Computed values

GGA-PBEsol gives Be3Zn2S5 (R3m) an orientationally averaged effective hole mass (harmonic average) of 0.556 m_0.
r2SCAN meta-GGA gives NbHf2SiC4 (P3m1) (with the lattice vectors of NbTi2SiC4) an average nearest-neighbor distance ⟨d_NN⟩ of 1.967 angstrom and a ⟨d⟩ from the Hf site to its 4 NNs of 2.074 angstrom.
r2SCAN meta-GGA predicts that Cd2SnSiBi4 (I-4) has an electronic DOS in a window of about ±0.2 eV centered on the Fermi energy of 0.042 states/eV per atom.
As measured, LuVO4 (I41/amd) at ambient pressure has a volume of 12.80 Å³/atom (298 K, diffraction). GGA-PBEsol gives zircon LuVO4 (6 GPa) a V/N of 12.2 Å³ per atom.
Experimentally, NaF (Fm-3m) has a Poisson's ratio of 0.24 (single crystal, 300 K, isotropic average of handbook single-crystal elastic constants), a longitudinal speed of sound of 5.66 km/s (cubic, single crystal, 298 K), a transverse speed of sound of 3.34 km/s (rock salt, polycrystal) and a Debye temperature of 492 K (NaCl structure, 298 K, from elastic constants). DFT-LDA predicts that rock salt NaF (Fm-3m) has an isotropic Poisson ratio (VRH) of 0.250, a longitudinal sound velocity v_l (polycrystalline) of 6.105 km/s, an aggregate shear-wave velocity V_S of 3.526 km/s and a Debye temperature from elastic constants of 517.5 K.
DD-RSH-CAM gives TiZrSnS6 (Cm) (-0.8% (001) biaxial strain) a calculated electronic band gap of 1.38 eV.
GGA-PBEsol predicts that Cd2HgSTe2 (Cm) has a G_VRH of 14.81 GPa, an aggregate Young's modulus Y (VRH) of 40.17 GPa, an isotropic Poisson ratio (VRH) of 0.356, a longitudinal sound velocity v_l (polycrystalline) of 3.220 km/s, an aggregate shear-wave velocity V_S of 1.522 km/s and a Debye temperature from elastic constants of 162.6 K.
optB88-vdW predicts that LaAg2 (I4/mmm) has an electronic DOS in a window of about ±0.2 eV centered on the Fermi energy of 0.669 states/eV per atom and a mean carrier speed at the Fermi energy of 4.629 10⁵ m/s.